Calculated properties

[DFT-r2SCAN] Zr4Ti3 (space group P63/m): formation energy per atom = 0.05 eV atom⁻¹
[DFT-r2SCAN] Hf14ZrMoO32 (space group P1, #1): formation energy per atom = -3.68 eV atom⁻¹
[r²SCAN+U] AlPO4 (space group Pnma, #62): formation energy per atom = -2.89 eV atom⁻¹ [measured: AlPO4 (P3221): formation enthalpy = -1734 kJ/mol (298.15 K, HF solution calorimetry of Juza et al.)]
[DFT-r2SCAN] Ti2Ni3Cu3 (space group Pmm2, #25): formation energy per atom = -0.26 eV atom⁻¹
[r²SCAN+rVV10] B2Te3 (space group Cc), no spin: formation energy per atom = 0.28 eV atom⁻¹
[DFT-r2SCAN] CaW31 (space group Fm-3m), no spin: formation energy per atom = 0.11 eV atom⁻¹
[r²SCAN+rVV10] SrCaSi (space group Pnma): formation energy per atom = -0.56 eV atom⁻¹
[r²SCAN+rVV10] Ag8Hg16In7RuSe32 (space group P1, #1): formation energy per atom = -0.30 eV atom⁻¹
[DFT-r2SCAN] Nb3W (space group Fm-3m): formation energy per atom = -0.02 eV atom⁻¹
[DFT-r2SCAN] CuNbO3 (space group R-3, #148): formation energy per atom = -2.07 eV atom⁻¹
[r²SCAN+rVV10] tetragonal Pt2Si: formation energy per atom = -0.75 eV atom⁻¹ [measured: formation enthalpy = -190 kJ/mol, or -0.64 eV/atom (298.15 K, calorimetry)]
[DFT-PBEsol] MoSi (space group P4/nmm, #129): formation energy per atom = -0.47 eV atom⁻¹
[DFT-r2SCAN] Cu4Al3 (space group Pm, #6): formation energy per atom = -0.22 eV atom⁻¹
[DFT-HSE06] LaBiO4 (space group C2/c): formation energy per atom = -1.97 eV atom⁻¹
[DFT-r2SCAN] Al5Sb3Te3 (space group Cm, #8): formation energy per atom = -0.38 eV atom⁻¹
[DFT-r2SCAN] Ta5W3 (space group P4/mmm, #123): formation energy per atom = -0.08 eV atom⁻¹
[r²SCAN+rVV10] Ba2Cd (space group I4/mmm, #139): formation energy per atom = -0.25 eV atom⁻¹
[r²SCAN+rVV10] Li4ZrO4 (space group Cmcm, #63): formation energy per atom = -2.61 eV atom⁻¹ [measured: Li4ZrO4 (phase not stated): formation enthalpy = -567 kcal/mol, or -2.73 eV/atom (single crystal, 298 K)]
[DFT-r2SCAN] Ga2SnO4 (space group Ama2, #40): formation energy per atom = -1.82 eV atom⁻¹
[DFT-HSE06] BaGe7N10 (space group Pc, #7): formation energy per atom = -0.20 eV atom⁻¹
[DFT-r2SCAN] Ba3SnO4 (space group Pmn2_1, #31): formation energy per atom = -2.46 eV atom⁻¹
[DFT-HSE06] ScVO4 (space group Cmcm, #63): formation energy per atom = -3.01 eV atom⁻¹
[r²SCAN+rVV10] Y2InSe (space group Cmcm): formation energy per atom = -1.35 eV atom⁻¹
[r²SCAN+D4] HfTa2Se6 (space group C2/m, #12): formation energy per atom = -1.10 eV atom⁻¹
[DFT-HSE06] Zr8Ge7MoO32 (space group I-4, #82): formation energy per atom = -2.66 eV atom⁻¹
[r²SCAN+rVV10] Ba2GeO4 (space group Pna21): formation energy per atom = -2.78 eV atom⁻¹
[r²SCAN+rVV10] Ta5Ge3B (space group P63/mcm): formation energy per atom = -0.53 eV atom⁻¹
[r²SCAN+rVV10] Bi8Ge7TcTe20 (space group P1): formation energy per atom = -0.12 eV atom⁻¹
[DFT-r2SCAN] Ta54F (space group P4/mmm, #123), ISPIN = 1: formation energy per atom = -0.03 eV atom⁻¹
[DFT-r2SCAN] Ba2Hf3O8 (space group C2/m, #12): formation energy per atom = -3.61 eV atom⁻¹
[DFT-HSE06] KYSiS4 (space group P2_1, #4): formation energy per atom = -1.58 eV atom⁻¹
[DFT-r2SCAN] Ca4Sn4O11 (space group P1, #1): formation energy per atom = -2.38 eV atom⁻¹